RbCuMn3S4 in Cmme was studied in r2SCAN meta-GGA, where its D_calc equals 3.30 g/cc, its energy relative to competing phases equals 44 meV per atom and its crystal binding energy relative to isolated atoms equals 3.94 eV/atom.
Within r2SCAN meta-GGA, K2RuOsO6 in No. 225 is found to have a formation enthalpy of -1.41 eV/atom.
PtBe in No. 62 was studied in r2SCAN meta-GGA, where its D_calc equals 14.12 g/cc, its energy relative to competing phases equals 164 meV per atom, its crystal binding energy relative to isolated atoms equals 5.34 eV/atom and its total DOS at the Fermi energy equals 0.26 per eV per atom.
Within DFT (PBE), MgNiMnF6 in No. 12 is found to have a formation enthalpy of -2.51 eV/atom.
Within DFT (PBE), Ga4SiSe4 in No. 82 is found to have a formation enthalpy of -0.48 eV/atom.
Within r2SCAN+rVV10, Rb2CrBr2Cl2 in No. 64 is found to have a volume of 30.0 Å3/atom.
Within r2SCAN meta-GGA, TiNi2Be in Fm-3m is found to have a D_calc of 6.50 g/cc, a crystal binding energy relative to isolated atoms of 4.85 eV/atom and a total DOS at the Fermi energy of 0.65 per eV per atom.
TaRhGe in Pnma was studied in r2SCAN meta-GGA, where its modulus of rigidity equals 101.5 GPa and its E equals 266 GPa.
Within r2SCAN+rVV10, CsAu3Te2 in No. 164 is found to have a volume of 33.3 Å3/atom.
Sb2SeS2 in No. 8 was studied in HSE06 hybrid DFT, where its calculated E_g^dir equals 1.57 eV. In the lab, Sb2SeS2 (alloy, Pnma) shows a band gap of 1.42 eV (film, optical transmission).
Within r2SCAN+U, α-ferric fluoride is found to have a maximum local moment m_max of 4.08 μB, a μ_0M of 0.00 T and an energy gain of the FM state over the most stable alternative spin configuration of -135 meV per magnetic atom. Measurements on it find an ordered moment of 4.45 μB (rhombohedral, for Fe, neutron diffraction) and a saturation magnetisation of 0.004 T (300 K, weak ferromagnetic moment).
trivanadium pentoxide in No. 14 was studied in r2SCAN+U, where its D_calc equals 4.31 g/cc. When V3O5 (P2/c) is measured, the density is 4.73 g/cm³.
Cs2GeTe3O12 in No. 166 was studied in r2SCAN meta-GGA, where its D_calc equals 5.95 g/cc, its energy relative to competing phases equals -69 meV per atom and its crystal binding energy relative to isolated atoms equals 3.99 eV/atom.
Within r2SCAN meta-GGA, Co3PtH in No. 221 is found to have a magnetic moment of 1.11 μB per atom.
chalcopyrite BeSiAs2 in No. 122 was studied in DFT (PBE), where its D_calc equals 4.02 g/cc, its energy relative to competing phases equals -92 meV per atom and its crystal binding energy relative to isolated atoms equals 3.77 eV/atom.
NdMnB2O8 in P-1 was studied in r2SCAN+rVV10, where its D_calc equals 3.73 g/cc and its energy relative to competing phases equals 144 meV per atom.
Sn2IF3 in Cmcm was studied in HSE06 hybrid DFT, where its calculated E_g^dir equals 3.45 eV.
Within r2SCAN+rVV10, plumbous bromide in No. 129 is found to have a volume of 30.3 Å3/atom. Experimentally, PbBr2 (Pnma) has a volume of 30.34 Å³/atom (diffraction).
Within r2SCAN meta-GGA, MgMn2SbO6 in No. 1 is found to have a D_calc of 5.35 g/cc, an energy relative to competing phases of 69 meV per atom and a crystal binding energy relative to isolated atoms of 4.83 eV/atom.
Ba3FeO5 in No. 140 was studied in DFT (PBE), where its calculated E_g equals 0.00 eV.
Within r2SCAN+rVV10, Tl2PbO2 in No. 63 is found to have a modulus of rigidity of 12.7 GPa and an E of 32.9 GPa.
Cs2KTbCl6 in No. 225 was studied in r2SCAN0, where its formation enthalpy equals -2.52 eV/atom.
vacancy-ordered double perovskite dipotassium hexabromoplatinate was studied in HSE06 hybrid DFT, where its calculated E_g equals 2.10 eV.
Within DFT (PBE), antiperovskite Ti3InC in No. 221 is found to have a formation enthalpy of -0.56 eV/atom.